DFT results

crystal & symmetry & system & measured & functional & remark & result \\
\hline
tetragonal Al$_{2}$SbP & P$\bar{4}$m2, #115 & - & - & PBEsol+D3(BJ) & - & atomic volume 23.8 Å³ per atom \\
monoclinic MoReS$_{3}$Se & Cm, #8 & - & - & optB86b-vdW & - & DOS within ~0.2 eV of E$_{F}$ 0.493 states/eV per atom \\
tetragonal LaRhP & I4$_{1}$md, #109 & carbon-for-phosphorus substitution ($\mathrm{C_{P}}$), sublattice concentration 1/10 & - & GGA-PBEsol & - & DOS within ~0.4 eV of E$_{F}$ 0.552 states/eV per atom \\
monoclinic Ti$_{5}$TaN$_{6}$(010) & C2/m, #12 & 4.5 Å thick film & - & HSE06 & - & DOS within ~0.2 eV of E$_{F}$ 0.367 states/eV per atom \\
monoclinic Y$_{2}$Ti$_{2}$Ga$_{2}$B & C2/m, #12 & - & - & r²SCAN & - & Debye temperature (elastic) 369.5 K \\
tetragonal Cs$_{2}$AgBiI$_{2}$Br$_{4}$ & I4/mmm, #139 & - & Cs2AgBiI2Br4 (alloy, Fm-3m): band gap = 2.2 eV (film, optical absorption) & MS2 & - & computed VBM–CBM gap 1.07 eV \\
Ta$_{2}$VC$_{2}$ & - & (11$\bar{2}$0)-oriented film, thickness: approx. 9 Å, indexing: ordered cell, substitution: Hf for outermost Ta & - & HSE06 & - & vacuum work function 2.96 eV \\
monoclinic InGa$_{4}$As$_{5}$(010) & Cm, #8 & 6.1 Å thick film & - & r2SCAN+D3(BJ) & doubtful: it includes the strain energy of another functional's geometry & surface energy 0.84 J/m² \\
rhombohedral NiAgF$_{2}$(11$\bar{2}$0) & R$\bar{3}$m, #166 & 4.4 Å thick film & - & HSE06 & - & computed VBM–CBM gap 0.00 eV \\
monoclinic sodium azide (NaN$_{3}$) & C2/m, #12 & - & - & BLYP+D3 & - & orientationally averaged effective hole mass (harmonic average) 2.268 m₀ \\
MgLa2Y & P4mm & (110) surface, 10.4 Å film & - & MS-B86bl & - & vacuum work function 2.87 eV \\
ζ′-Au$_{5}$Sn & - & rhenium-for-gold substitution ($\mathrm{Re_{Au}}$) (next to 10 Au and 2 Sn), sublattice concentration 1/20 & - & r²SCAN & - & length of lattice vector a 5.159 Å; lattice parameter c 14.25 Å; mean dopant–neighbour distance over the 12 closest atoms 2.903 Å; relative variation of the volume per atom -0.838 % \\
SrCuMnSe3 & P21/m & neutral Sr vacancy, 24-atom cell & - & r2SCAN+rVV10 & - & DOS within ~0.4 eV of E$_{F}$ 0.447 states/eV per atom; spin polarisation in the vicinity of the Fermi level 70.25 %; total magnetization of the cell 14.26 μ_B; largest on-site spin moment 4.092 μ_B \\
La4PtSeTeS & Imma & - & - & r²SCAN & - & formation enthalpy -1.85 eV/atom \\
rhombohedral Eu$_{2}$PBr(11$\bar{2}$0) & R$\bar{3}$m, #166 & 8.4 Å thick film & - & r²SCAN & doubtful & DOS within ~0.2 eV of E$_{F}$ 1.850 states/eV per atom \\
VPt4 & I4/m & (110) surface, 4.3 Å film & - & rMS-RPBEl & doubtful: it includes the strain energy of another functional's geometry & surface energy 2.40 J/m² \\
TiSnS4 & Imma & (110) surface, 10.0 Å film & - & GGA-PBEsol & - & surface energy 0.33 J/m² \\
ScAg2Zn & Cmcm & (001) surface, 6.9 Å film & - & LDA & doubtful: it includes the strain energy of another functional's geometry & surface energy 1.64 J/m² \\
tetragonal SrMgZnGe$_{2}$(100) & I$\bar{4}$m2, #119 & 10.9 Å thick film & - & SG4 & doubtful: it includes the strain energy of another functional's geometry & surface energy 0.95 J/m² \\
cubic strontium iron niobate (Sr$_{2}$FeNbO$_{6}$) & Fm$\bar{3}$m, #225 & - & - & PBEsol+DMFT & not the ground state & largest persistent d-electron local moment in the paramagnet 4.663 μ_B; largest instantaneous d-shell magnetic moment 4.695 μ_B \\
Ga$_{2}$PAs & - & (110)-oriented film, ca. 10 Å thick, outermost arsenic exchanged for nitrogen & - & HSE06 & doubtful: the cells may differ in a second way, such as a distortion that only some of them made, so their differences needn't come from the stated change & electron affinity (EA) 4.10 eV \\
monoclinic In$_{6}$GaAs$_{2}$Sb$_{5}$ & Cm, #8 & neutral vacant antimony site ($\mathrm{Va_{Sb}}$) (site 5 of 5), 42 atoms per supercell & - & r²SCAN & - & computed E$_{LUMO}$ − E$_{HOMO}$ 0.000 eV \\
monoclinic strontium dioxide (SrO$_{2}$) & C2/c, #15 & (010) face, 5.7 Å thick film & - & mBEEF & - & ionization energy 3.00 eV \\
tetragonal MoSn$_{5}$(100) & I4/mcm, #140 & 10.7 Å thick film & - & GGA-PBEsol & - & vacuum work function 4.44 eV \\